Simulation summary

According to sX-LDA, ScAlN2 in P4/mmm (at 4.5 GPa) has a mean atomic volume of 9.5 Å³/atom.
According to r2SCAN+rVV10, SrAg2PbCl6 in R-3, no. 148 (P = 4.5 GPa) has a mean atomic volume of 24.4 Å³/atom.
According to HSE06, delafossite CuScO2 in R-3m, no. 166 (remark: doubtful: the cell isn't fully relaxed) has a mean atomic volume of 13.0 Å³/atom. In the lab, it shows a volume of 12.75 Å³/atom (diffraction).
At the MACE-MPA-0 (machine-learned potential) level, Sc3ZnAl2 in P4/mmm, no. 123 shows a mean atomic volume of 19.2 Å³/atom.
According to optB88-vdW, GaB4N3P2 in Imm2, no. 44 has a mean atomic volume of 9.5 Å³/atom.
At the LDA level, CuAlSe2 in Pm (at 0.5 GPa) shows a mean atomic volume of 19.7 Å³/atom. As measured, CuAlSe2 (I-42d) at ambient pressure has a volume of 21.54 Å³/atom (diffraction).
According to PET-OMAD-S (machine-learned potential), GaB3Sb2As2 in Cm, no. 8 (-1% [010] uniaxial strain) has a mean atomic volume of 17.6 Å³/atom.
According to HSE06, Li2TlAsO4 in I-42m, no. 121 has a mean atomic volume of 13.5 Å³/atom.